When Ga2NCl (P-6m2) is calculated with HSE03, the calculated smallest valence-to-conduction band gap at the same k-point is 0.912 eV.
When MoSSe (P-6m2) (at 1 GPa) is calculated with r2SCAN, the calculated smallest valence-to-conduction band gap at the same k-point is 1.024 eV.
When WSTe (R3m) is calculated with optB88-vdW, the calculated smallest valence-to-conduction band gap at the same k-point is 1.434 eV.
When rhombohedral HgZnTe$_{2}$ (#160) (fixed CdZnTe$_{2}$ cell) is calculated with PBE0, the calculated smallest valence-to-conduction band gap at the same k-point is 1.557 eV.
In experiments on NaSbO3 (ilmenite, R-3), the band gap is 3.6 eV. We ran r2SCAN on NaSbO3 (Cmcm) (remark: doubtful) and found that its calculated smallest valence-to-conduction band gap at the same k-point is 1.608 eV.
When cubic PbTiO$_{3}$ (#221) is calculated with optB88-vdW, the calculated smallest valence-to-conduction band gap at the same k-point is 1.708 eV.
In experiments on Cs2SnCl6 (Fm-3m), the optical gap is 4.4 eV (cubic vacancy-ordered perovskite, powder, optical absorption). When vacancy-ordered double perovskite Cs$_{2}$SnCl$_{6}$ (#225) is calculated with PBE0@PBE, the calculated smallest valence-to-conduction band gap at the same k-point is 4.723 eV.
We ran LDA on orthorhombic ScGaN$_{2}$ (#26) and found that its calculated smallest valence-to-conduction band gap at the same k-point is 2.615 eV.